According to PBEsol, C2SiTi (No. 186) (+0.8% uniaxial deformation along [0001]) has a volume per atom of 11.6 A^3/atom.

At the BLYP level, Au2CSV (No. 187) (remark: without LO-TO splitting) shows an ω_max(Γ) of 683 cm-1.

At the PBE level, PdPt2Te3 (No. 36) shows a lattice constant a of 4.228 Å, a length of lattice vector b of 22.12 Å, a c-axis lattice parameter of 5.681 Å, a mass per unit volume of 10.99 g/cm3 and a mean nearest-neighbour distance of 2.785 Å.

At the HSE06@PBE level, alpha-OPb ((001)-plane biaxial strain: -0.5%) shows a calculated min. direct gap of 3.273 eV. In experiments on unstrained OPb (P4/nmm), the smallest direct gap is 2.84 eV (300 K, optical absorption).

At the PBEsol level, Hf2O9Sr3Zr (No. 123) (constrained to the Sr3ZrTi2O9 lattice) shows a calculated energy gap of 3.59 eV.

At the PBEsol level, an isolated sheet of Te2W shows an electron affinity χ of 3.55 eV.

At the r2SCAN+SOC level, MoRu (No. 187) ((0001)-plane biaxial strain: +2.4%) shows a DOS near E_F (about ±0.2 eV) of 1.029 states/eV per atom, a mean Fermi velocity ⟨v_F⟩ of 4.542 10⁵ m/s, an elastic strain energy of 28.87 meV atom⁻¹ and an average of the two in-plane principal stresses (tension taken as positive) of 12.42 GPa.

According to PBE+D3(BJ), ordered MoReS2.5Se1.5 (No. 6) has a volume per atom of 17.8 A^3/atom.

At the PBE level, FeNi2Pt (No. 166) shows a DOS near E_F (about ±0.2 eV) of 1.031 states/eV per atom, a mean Fermi velocity ⟨v_F⟩ of 3.313 10⁵ m/s, a spin polarization around the Fermi energy of -63.82 % and a maximum site-projected spin moment of 2.712 μ_B.

At the PET-OMat-S+D3(BJ) (machine-learned potential) level, GeSi3O8 (P3) (-2% biaxial strain in the (11-20) plane) shows an elastic strain energy of -9.098 meV atom⁻¹ and an average of the two in-plane principal stresses (tension taken as positive) of 0.812 GPa.

At the LDA level, Cd3SeTe2 (P3m1) (P3m1 order with 33% unlike pairs) shows a ΔH_f of -0.29 eV per atom.

According to r2SCAN, AsBa2BiCd2F2 (No. 99) (+1% (001) biaxial strain, out-of-plane dimension fixed) has a calculated min. direct gap of 0.737 eV.

At the LDA level, GeSb2Te4 (No. 166) ((0001)-plane biaxial strain: +1%) shows a calculated energy gap of 0.00 eV.

At the PBEsol level, ordered Sn0.5Ge0.5Se0.5Te0.5 (No. 25) ((001)-plane biaxial strain: -0.75%) (remark: without LO-TO splitting) shows an ω_max(Γ) of 161 cm-1.

At the MACE-MPA-0+D3(BJ) (machine-learned potential) level, N3Sc2Y (No. 12) (+1.5% (001) biaxial strain, out-of-plane dimension fixed) shows a lowest zone-center optical phonon frequency (negative if imaginary) of 164.0 cm-1.

According to PET-OMAD-S (machine-learned potential), PtTaTe4 (No. 10) (remark: doubtful: it includes the strain energy of another functional's geometry) has a ΔH_f of -0.21 eV per atom.

According to PBEsol, NbCoSn (F-43m) (-0.75% biaxial strain in the (001) plane) has a volume per atom of 16.9 A^3/atom. When unstrained NbCoSn (F-43m) is measured, the volume is 17.57 Å³/atom (diffraction).

At the PBE+D3(BJ) level, ordered Cs0.5Rb0.5PbBr3 (No. 123) shows a hole effective mass m_h* harmonically averaged over directions of 0.180 m_e.

According to PET-OMat-S (machine-learned potential), AlIn2Sb3 (No. 119) ((001)-plane biaxial strain: +0.5%) (remark: without LO-TO splitting) has an ω_max(Γ) of 290 cm-1.

According to PBE, LiSrAlF6 (P-31c) has a mass per unit volume of 3.283 g/cm3, a mean nearest-neighbour distance of 1.927 Å, a lattice constant a of 5.153 Å, a c-axis lattice parameter of 10.36 Å and an average of the 6 shortest interatomic distances from the Sr site of 2.458 Å. Experimentally, it has a density of 3.45 g/cm³ (trigonal, 300 K) and a = 5.07, c = 10.19 Å (single crystal).

At the PBEsol level, O6Pb2SbSc (No. 123) (ordered, space group P4/mmm, 67% unlike pairs) shows an energy per atom referenced to the Fm-3m atomic arrangement of 41.39 meV atom⁻¹.

At the PET-OMat-S (machine-learned potential) level, α-NaOH (Cmcm) (+3% biaxial strain in the (001) plane) shows a volume per atom of 11.9 A^3/atom. Experimentally, unstrained NaOH (P21/m) has a volume of 10.98 Å³/atom (diffraction).

According to GW (G0W0@PBE), BiSe2Tl (No. 166) has a calculated energy gap of 0.52 eV.

At the MACE-MPA-0 (machine-learned potential) level, WC-type NNb (-2.4% (0001) biaxial strain, out-of-plane dimension fixed) (remark: without LO-TO splitting) shows an ω_max(Γ) of 614 cm-1.